Computed values

Ge3SiSn4 (space group P3m1, no. 156), +3% biaxial strain in the (0001) plane, indexed on the ordered cell; PBEsol; a: 4.414 Å; cell parameter along the c axis: 13.95 Å
rutile iridium(IV) oxide, substitutional chlorine on the oxygen site, 1/16 substitution; PBEsol; a: 4.548 Å; cell parameter along the c axis: 3.190 Å; ⟨d_NN⟩ (dopant site, 3-fold coordination): 2.193 Å; atomic volume change ΔΩ/Ω_0: 3.578 %
B1 indium mononitride, substitutional carbon on the nitrogen site, 1/16 substitution; PBEsol; a: 4.649 Å; ⟨d_NN⟩ (dopant site, 6-fold coordination): 2.320 Å; atomic volume change ΔΩ/Ω_0: 0.577 %
Al2As4Ga3P (space group R3m, no. 160), substitutional sulfur on the arsenic site (site 4 of 4), 25% S-doped; r2SCAN; a: 4.036 Å; cell parameter along the c axis: 47.23 Å; ⟨d_NN⟩ (dopant site, 4-fold coordination): 2.382 Å; atomic volume change ΔΩ/Ω_0: -0.342 %
GST-124 (space group R-3m, no. 166); r2SCAN; a: 4.302 Å; cell parameter along the c axis: 39.12 Å [lab value: a = 4.25, c = 41 Å (selected-area electron diffraction)]
MgHgS2 (space group P-4m2); PBEsol; a: 4.113 Å; cell parameter along the c axis: 5.654 Å; density: 5.018 g cm⁻³; nearest-neighbor distance averaged over all atoms: 2.472 Å; average bond length from S to its 4 closest atoms: 2.496 Å
TaNbO5 (space group Cm); PBE; a: 13.05 Å; lattice parameter b: 3.860 Å; cell parameter along the c axis: 3.952 Å; density: 5.904 g cm⁻³; nearest-neighbor distance averaged over all atoms: 1.886 Å; average bond length from Ta to its 6 closest atoms: 2.010 Å
GeSiW (space group Pmmn, no. 59), substitutional zirconium on the tungsten site (next to 4 Ge and 6 Si), 25% Zr-doped; r2SCAN; a: 3.302 Å; lattice parameter b: 8.191 Å; cell parameter along the c axis: 6.638 Å; ⟨d_NN⟩ (dopant site, 10-fold coordination): 2.760 Å; atomic volume change ΔΩ/Ω_0: 5.029 %
Ag3CuNi2Sn2 (space group Amm2, no. 38); PBEsol; a: 4.430 Å; lattice parameter b: 5.822 Å; cell parameter along the c axis: 9.654 Å
Mo3S4Te4W (space group P3m1, no. 156); rev-vdW-DF2; a: 3.344 Å; cell parameter along the c axis: 26.54 Å
GaAl2As3 (space group P3m1); r2SCAN; a: 4.014 Å; cell parameter along the c axis: 9.818 Å
MoS4W (space group P-6m2, no. 187), substitutional arsenic on the sulfur site (next to 3 W), 1/16 substitution; rVV10; a: 3.234 Å; cell parameter along the c axis: 12.33 Å; ⟨d_NN⟩ (dopant site, 3-fold coordination): 2.570 Å; atomic volume change ΔΩ/Ω_0: 0.263 %
AlAsInP (space group P3m1, no. 156); PBE; a: 4.108 Å; cell parameter along the c axis: 6.793 Å
Cu3Au-type Ir3Zr; PBE; a: 3.978 Å; density: 17.62 g cm⁻³; nearest-neighbor distance averaged over all atoms: 2.813 Å; shortest nearest-neighbor distance: 2.813 Å [lab value: a = 3.943 Å (Cu3Au type)]
CdZrCSe (space group P3m1), Hf substituting for Zr, 1 in 9; PBE; a: 4.030 Å; cell parameter along the c axis: 6.630 Å; mean dopant–nearest-neighbour distance: 1.979 Å; atomic volume change ΔΩ/Ω_0: 0.032 %
FeInLi2O4 (space group F222, no. 22), substitutional cobalt on the iron site, 1/4 substitution; PBE; a: 5.969 Å; lattice parameter b: 5.975 Å
N2ScY (space group P4/mmm, no. 123); PBE; a: 3.348 Å; cell parameter along the c axis: 4.720 Å; density: 5.082 g cm⁻³; nearest-neighbor distance averaged over all atoms: 2.360 Å; shortest nearest-neighbor distance: 2.360 Å
4H-stannic sulfide, substitutional arsenic on the sulfur site (site 1 of 2), 6.25% As-doped; PBE+D3(BJ); a: 3.659 Å; cell parameter along the c axis: 11.70 Å; ⟨d_NN⟩ (dopant site, 3-fold coordination): 2.734 Å; atomic volume change ΔΩ/Ω_0: 0.498 %
chalcopyrite CGSe (space group I-42d, no. 122); PBEsol; a: 5.568 Å; cell parameter along the c axis: 11.07 Å [lab value: a = 5.618, c = 11.01 Å (chalcopyrite, 298 K)]
carbon (space group R-3m, no. 166), ε_biaxial = +0.5%, strain plane (111); PBEsol; a: 2.528 Å; cell parameter along the c axis: 6.146 Å
Ca3OSi (space group Imma, no. 74), substitutional indium on the calcium site (10-fold site), 8.33% In-doped; PBE; a: 6.703 Å; lattice parameter b: 9.463 Å; cell parameter along the c axis: 6.703 Å; ⟨d_NN⟩ (dopant site, 2-fold coordination): 2.695 Å; atomic volume change ΔΩ/Ω_0: 0.584 %
GeO8Sn3 (space group P2/m, no. 10); PBE; a: 4.732 Å; lattice parameter b: 3.173 Å; cell parameter along the c axis: 9.500 Å
MgZnO2 (space group Pmn21), under +1% of biaxial strain in the (001) plane ({100} on the underlying tetragonal axes); PBEsol; a: 3.301 Å; lattice parameter b: 5.527 Å; cell parameter along the c axis: 5.451 Å
Mo2TaW (space group P2/m, no. 10), substitutional titanium on the tungsten site, 25% Ti-doped; r2SCAN; a: 2.781 Å; lattice parameter b: 4.467 Å; cell parameter along the c axis: 5.302 Å; ⟨d_NN⟩ (dopant site, 8-fold coordination): 2.772 Å; atomic volume change ΔΩ/Ω_0: -0.075 %